Simulation summary

In experiments on ZnGeP2 (I-42d), the electronic permittivity is 10.07 (chalcopyrite). Calculations on chalcopyrite ZnGeP$_2$ with r2SCAN0 yield a high-frequency dielectric constant of 9.01.
As measured, MgTa2O6 (P42/mnm) has a static permittivity of 30.3 (ceramic, at microwave frequencies). With DFT (PBE), we obtain for MgTa2O6 [P42/mnm] an ε(0) of 35.4.
Measurements on InSe (R3m) find a formation enthalpy of -118 kJ/mol (at 298 K). Calculations on 3R-InSe with BEEF-vdW, with its ensemble's spread yield a formation energy of -0.52 eV per atom.
When Tm2ZnS4 (Pnma) is measured, a = 13.308, b = 7.769, c = 6.285 Å (diffraction, on the paper's own axes). Calculations on Tm2ZnS4 [Pnma] with DFT (PBEsol) yield a lattice parameter a of 13.189 angstrom, a lattice parameter b of 7.691 angstrom and a cell length c of 6.202 angstrom.
With HSE06, corrected for spin-orbit coupling, we obtain for KPb$_2$Cl$_5$ [No. 14] (remark: it relaxed far from the starting structure) a formation energy of -1.38 eV per atom.
Experimentally, Ba5Nb4O15 (P-3m1) has a smallest direct gap of 3.9 eV (powder, diffuse reflectance). Calculations on hexagonal perovskite Ba$_5$Nb$_4$O$_{15}$ (r²SCAN-relaxed geometry) with r2SCAN0 yield a calculated direct band gap of 5.22 eV.
With B3LYP, we obtain for hexagonal La$_2$O$_2$S (r²SCAN-relaxed geometry) a calculated direct band gap of 4.84 eV.
When CuInSe2 (I-42d) is measured, the band gap is 1.0 eV (chalcopyrite, direct). Calculations on α-CuInSe$_2$ with revTPSS yield a calculated band gap E$_g$ of 0.00 eV.
When GaN (P63mc) is measured, the formation enthalpy is -160 kJ/mol, or -0.81 eV/atom (298 K, thermochemical tables). Calculations on zinc-blende GaN with DFT-LDA yield a formation energy of -0.76 eV per atom.
When LiF (Fm-3m) is measured, the highest zone-centre phonon is 305.2 cm⁻¹. With vdW-DF3-opt2, we obtain for LiF [Fm-3m] (remark: without LO-TO splitting) an ω$_{max}$(Γ) of 305 cm⁻¹.
Experimentally, Y (P63/mmc) has a shear modulus of 25.8 GPa (hcp), a Young's modulus of 66 GPa, a Poisson's ratio of 0.265 (hcp), a C11 of 77.9 GPa (295 K, measured values compiled by Hearmon), a C12 of 29.2 GPa (α, single crystal) and a C13 of 21 GPa. Calculations on hcp Y [No. 194] with r2SCANh yield a rigidity modulus μ of the isotropic aggregate of 31.6 GPa, an E$_{iso}$ of 76.1 GPa, an orientation-averaged Poisson's ratio of 0.205, a C$_{11}$ of 87.4 GPa, a C$_{12}$ of 28.8 GPa and a C$_{13}$ of 14.7 GPa.
Calculations on LaVI5O16 [P21/c] (on the r2SCAN structure) with r2SCANh yield a calculated band gap E$_g$ of 2.89 eV.
As measured, SmRh2 (Fd-3m) has a volume of 17.86 Å³/atom (diffraction). Calculations on cubic Laves phase SmRh$_2$ with HSEsol yield a volume per atom of 17.3 Å³ per atom.
In experiments on LaAl2 (Fd-3m), a = 8.18 Å (C15 (Cu2Mg type), diffraction). Calculations on cubic Laves phase LaAl$_2$ [No. 227] with r2SCAN+rVV10 yield a lattice parameter a of 8.111 angstrom.
With rVV10, we obtain for Pd$_2$Al [No. 62] a formation energy of -0.78 eV per atom.
Experiment gives CoSe2 (Pa-3) a Debye temperature of 345 K (calorimetric, low-temperature specific heat). With vdW-DF2, we obtain for cubic CoSe$_2$ a longitudinal sound velocity of 4.33 km s⁻¹, a transverse sound velocity v$_t$ of 2.40 km s⁻¹ and a T$_D$ of 296 K.
When PbB4O7 (Pmn21) is measured, the volume is 8.58 Å³/atom (293 K, diffraction). Calculations on PbB4O7 [Pmn21] with r2SCAN+D4 yield a volume per atom of 8.5 Å³ per atom.
With SCAN, we obtain for NaYTe$_4$O$_{10}$ [No. 133] a formation energy of -1.72 eV per atom.
Calculations on BaSm2ZnO5 [Pnma] with PBE0 (remark: of the electrons alone, at long wavelengths) yield an index of refraction of 2.01 and a birefringence Δn of 0.0233.
In experiments on GaSb (F-43m), the formation enthalpy is -42 kJ/mol (cubic). With DFT (PBE), we obtain for GaSb a formation energy of -0.16 eV per atom.
As measured, SbSeI (Pnma) has a = 8.708, b = 4.131, c = 10.422 Å (on the paper's own axes). Calculations on SbSeI [No. 62] with SCAN yield a lattice parameter a of 8.915 angstrom, a lattice parameter b of 4.150 angstrom and a cell length c of 10.813 angstrom.
In the lab, EuO (Fm-3m) shows a saturation moment per atom of 3.5 μB (cubic). Calculations on rock-salt EuO with PBE0 yield a magnetization M of 3.50 Bohr magnetons per atom.
Experiment gives KBO2 (R-3c) a = 12.77, c = 7.35 Å. With revPBE+D3, we obtain for KBO2 [R-3c] a lattice parameter a of 12.914 angstrom and a cell length c of 7.242 angstrom.
Experimentally, LiCoO2 (R-3m) has a highest zone-centre phonon of 595 cm⁻¹ (rhombohedral layered, Raman spectroscopy). With r2SCAN+D3, we obtain for layered LiCoO2 [R-3m] (remark: without LO-TO splitting) an ω$_{max}$(Γ) of 616 cm⁻¹.
Measurements on InTaO4 (P2/c) find a volume of 11.98 Å³/atom (diffraction). Calculations on wolframite InTaO$_4$ [No. 13] with optB88-vdW yield a volume per atom of 12.3 Å³ per atom.
With r2SCANh, we obtain for CsBa$_2$SnS$_4$Cl [No. 14] a calculated direct band gap of 3.82 eV.
With r2SCAN+U with independent particles and HSE06's gap, at 589 nm, we obtain for zincochromite (ZnCr$_2$O$_4$) (lattice parameters and atomic positions from r2SCAN+U) an index of refraction of 2.11 and a birefringence Δn of 0.00611.
In experiments on RbBO2 (R-3c), the formation enthalpy is -974.9 kJ/mol (298 K). With PBE0, we obtain for RbBO$_2$ [No. 167] a formation energy of -2.35 eV per atom.
In experiments on CaF2 (Fm-3m), the shear modulus is 42 GPa (polycrystal), the Young's modulus is 110 GPa, the Poisson's ratio is 0.28 (polycrystal, hot forged), the C11 is 164.2 GPa (single crystal, 298 K) and the C12 is 46.6 GPa (fluorspar, single crystal, 298 K). With r2SCAN0, we obtain for fluorite CaF$_2$ a rigidity modulus μ of the isotropic aggregate of 46.5 GPa, an E$_{iso}$ of 119 GPa, an orientation-averaged Poisson's ratio of 0.285, a C$_{11}$ of 177 GPa, a C$_{12}$ of 50.1 GPa and a C$_{13}$ of 50.1 GPa.
With BEEF-vdW, we obtain for NaSc(SeO3)2 [Pnma] a formation energy of -1.73 eV per atom.
Calculations on L12 TaRh$_3$ with B3LYP yield a formation energy of -0.78 eV per atom.
Experimentally, NaF (Fm-3m) has a C44 of 28.4 GPa (300 K, ultrasonic pulse-echo). Calculations on rock-salt NaF with AM05 yield a C$_{33}$ of 88.8 GPa, a C$_{44}$ of 27.4 GPa and a C$_{66}$ of 27.4 GPa.